Calculated properties

E-phase TiNiSi, biaxial ε∥ = +2%, (001) plane by PBE → volume 13.6 Å³ per atom [measured: unstrained TiNiSi (Pnma): volume = 13.19 Å³/atom (diffraction)]
NiLiF₃ (space group Pm3̄m, No. 221) by PBEsol (remark: doubtful) → volume 11.5 Å³ per atom
ordered Sn₀.₂₅Si₀.₇₅O₂ (space group C2/m, No. 12) by rigid-ion Morse (force field) → volume 9.2 Å³ per atom
Cs₂Cd₃As₂Se (space group P6/mmm, No. 191) by PET-OMat-S+D3(BJ) (machine-learned potential) → volume 62.1 Å³ per atom
tantalum mononitride (TaN) (space group P6̄2m, No. 189), biaxial ε∥ = -3%, (0001) plane by SevenNet-0 (machine-learned potential) → volume 11.2 Å³ per atom [measured: unstrained TaN (P-62m): volume = 11.34 Å³/atom (diffraction)]
PtNiCu3 (space group R3m), +2% biaxial strain in the (0001) plane by PET-OMat-S (machine-learned potential) → volume 12.9 Å³ per atom
HTaO₃ (space group R3̄, No. 148) by PBE → volume 12.4 Å³ per atom
PdNi3Si4 (space group Pm), +1% uniaxial strain along [001] by PET-OMat-S (machine-learned potential) → volume 12.9 Å³ per atom
Cs2LiMnC6N6 (space group Fm-3m), -3% uniaxial strain along [110] by PBE → volume 19.2 Å³ per atom [measured: unstrained Cs2LiMnC6N6 (Fm-3m): volume = 18.96 Å³/atom (diffraction)]
elemental sodium (Na) (space group Im3̄m, No. 229) by r2SCAN → volume 38.7 Å³ per atom [measured: volume = 39.49 Å³/atom (293 K, diffraction)]
BAlN₂ (space group P4̄m2, No. 115) by SevenNet-0 (machine-learned potential) → volume 8.2 Å³ per atom
Mn₂RuPtSb₂ (space group Pmn2₁, No. 31) by PBEsol → volume 16.9 Å³ per atom